| Formula | Symmetry | Case | Theory | Result | measured |
|---|---|---|---|---|---|
| ordered In₀.₇₅Ga₀.₂₅Te | I422 | +1.5% biaxial strain parallel to (001) | vdW-DF | E_strained − E_unstrained 2.118 meV per atom; mean in-plane stress σ∥ (positive = tensile) 0.473 GPa | - |
| NiPS₃ | C2/m | +3% biaxial strain parallel to (001) | PBE0 | theoretical minimum direct band gap 3.647 eV; maximum site-projected spin moment 1.499 μB | unstrained NiPS3 (monoclinic layered honeycomb, C2/m): ordered moment = 1.05 μB (for Ni, quoted from earlier experiment); unstrained NiPS3 (monoclinic, C2/m): optical gap = 1.6 eV |